DFT results

Formula & Space group & System & Theory & Remark & Result & observed \\
\hline
α-calcium fluoride(111) surface & - & 6.2 Å film & HSE & - & calculated E$_{g}$ (direct) 8.668 eV & bulk CaF2 (Fm-3m): smallest direct gap 12.1 eV (far-UV reflectance) \\
GeN$_{4}$SiSn & Pm & neutral tin-on-germanium antisite defect (site 1 of 2), 28-atom cell & GGA-PBE & - & average displacement of first-nearest-neighbor atoms away from the defect site 0.128 Å; maximum host-atom displacement Δr$_{max}$ 0.225 Å & - \\
ordered Zr$_{0.5}$Ti$_{0.5}$SSe & P$\bar{3}$m1 & neutral sulfur-site vacancy, 24-atom cell & PBE+D3(BJ) & - & average displacement of first-nearest-neighbor atoms away from the defect site 0.035 Å; maximum host-atom displacement Δr$_{max}$ 0.035 Å & - \\
ordered GeS$_{0.5}$Se$_{0.5}$ & Pmc2$_{1}$ & two-dimensional structure, 2 layers & GGA-PBEsol & - & orientationally averaged effective hole mass (harmonic average) 0.431 m0 & - \\
ordered PbS$_{0.8}$Se$_{0.2}$(100) surface & I4/mmm & 8.3 Å film & DFT-LDA & - & calculated E$_{g}$ (direct) 1.126 eV & - \\
zinc blende ZnS & F$\bar{4}$3m & - & PET-OMAD-S+D3(BJ) (machine-learned potential) & - & longitudinal wave velocity of the polycrystalline aggregate 5.385 km/s; transverse sound velocity v$_{t}$ of the polycrystalline aggregate 2.769 km/s; Debye temperature Θ$_{D}$ from the average sound velocity 347.9 K & longitudinal speed of sound 5.4 km/s (from the elastic moduli and density), transverse speed of sound 2.56 km/s (sphalerite, mean value for mineral), Debye temperature 300 K (zincblende, 300 K) \\
Sb$_{2}$SeSn$_{2}$Te$_{4}$(010) surface & Cm & 6.1 Å film & r²SCAN & doubtful: it includes the strain energy of another functional's geometry & surface energy 0.12 J/m² & - \\
Co2NiSi6 & P-3m1 & - & GGA-PBE & - & near-Fermi-level density of states (DOS, window half-width ≈ 0.4 eV) 0.232 states/eV per atom & - \\
ordered Zr$_{0.5}$Hf$_{0.5}$O$_{2}$(001) surface & P2/c & 7.9 Å film & GGA-PBEsol & - & ionisation energy 5.98 eV & - \\
Pd$_{3}$Sb$_{4}$ & C2/m & - & SevenNet-0 (machine-learned potential) & - & Debye temperature Θ$_{D}$ from the average sound velocity 138.9 K & - \\
CoPtAl2 & P4/mmm & Pd substituting for Pt, 25% Pd & GGA-PBE & - & unit-cell edge length a 2.987 Å; c lattice constant 5.918 Å; average distance from the dopant site to its 14 nearest neighbors 2.793 Å; lattice volume change on a per-atom basis -0.230 % & - \\
Re$_{2}$S$_{6}$W & - & two-dimensional structure & GGA-PBE & - & mean nearest-neighbour distance 2.411 Å; separation of the outermost nuclei along the surface normal 3.142 Å; unit-cell edge length a 5.501 Å; average distance between Re and its 6 nearest neighbours 2.410 Å & - \\